Simulation summary

trigonal In₃PSb₂ (space group P3m1, #156)
functional: PET-OMAD-S (machine-learned potential)
formation enthalpy: -0.07 eV/atom

rhombohedral AlGaPAs (space group R3m, #160)
functional: GGA-PBE
cell length a: 3.975 angstrom
cell length c: 19.47 angstrom
theoretical density: 3.788 g/cc
⟨dNN⟩: 2.409 angstrom
mean interatomic distance between gallium and its 4 nearest neighbouring atoms: 2.436 angstrom

CuPt-ordered In2AsSb (space group R3m)
functional: revTPSS
DOS within ~0.4 eV of EF: 0.067 states/eV per atom

orthorhombic BaSrZrSnO₆ (space group Pmmm, #47), periodic 1/1 multilayer
functional: TPSS
direction-averaged hole mass mh (harmonic mean): 1.155 m_0

hexagonal WS₂ (tungsten disulfide) (space group P6₃/mmc, #194)
functional: LDA
volume: 17.1 Å3/atom
observed: volume = 17.68 Å³/atom (diffraction)

cubic HfMgZn₄ (space group F-43m, #216), periodic 1/1 multilayer
functional: GGA-PBEsol
remark: doubtful
DOS within ~0.4 eV of EF: 0.578 states/eV per atom

trigonal ordered ZnSe₀.₅S₀.₅ (space group P3m1, #156), periodic 2/2 multilayer
functional: GW (G₀W₀@PBE)
calculated band-gap energy: 2.56 eV

tetragonal InSn (space group P4/mmm, #123), periodic 1/1 multilayer
functional: GGA-PBE
DOS within ~0.4 eV of EF: 0.516 states/eV per atom
directionally averaged bare plasma frequency: 9.780 eV
ab-plane unscreened plasma frequency: 9.884 eV
c-axis Drude plasma frequency: 9.570 eV
⟨ρλ⟩ (orientational average): 7.245 10⁻¹⁶ Ω m²
(ρλ)_ab: 7.133 10⁻¹⁶ Ω m²

orthorhombic MgCdGe₂As₄ (space group P222₁, #17), periodic 2/2 multilayer
functional: r²SCAN
volume: 25.0 Å3/atom

hexagonal LiScSe₂ (space group P-6m2, #187)
functional: LDA
remark: doubtful
conduction-band effective mass: 1.07 m_0

cubic strontium titanate (space group Pm-3m, #221)
functional: PBEsol+U
conduction-band effective mass: 0.61 m_0
observed: electron mass = 1.8 mₑ (roughly, a density-of-states mass, at light doping, below 9 K, from the electronic specific heat, on Nb-doped single crystals)

tetragonal NaAgIn₂Se₄ (space group I-4, #82), periodic 1/1 multilayer
functional: PBE0
calculated band-gap energy: 2.28 eV

NbS2, sheet
functional: LDA
formation enthalpy: -1.20 eV/atom

trigonal ordered AlAs₀.₅P₀.₅ (space group P3m1, #156), periodic 2/2 multilayer
functional: GGA-PBE
volume: 22.1 Å3/atom

Bi₂Te₃ (bismuth telluride), ultrathin sheet, parallel-stacked bilayer, Te on top of Te
functional: PBE+D3(BJ)
cell length a: 4.336 angstrom
⟨dNN⟩: 3.089 angstrom
vertical height h between the lowest and highest atoms: 18.88 angstrom
vertical separation of the two layer centers: 11.30 angstrom

monoclinic Co₂NiCu (space group P2/m, #10)
functional: GGA-PBE
DOS within ~0.4 eV of EF: 1.160 states/eV per atom
degree of spin polarisation around EF: -66.17 %
maximum local spin moment: 1.666 μB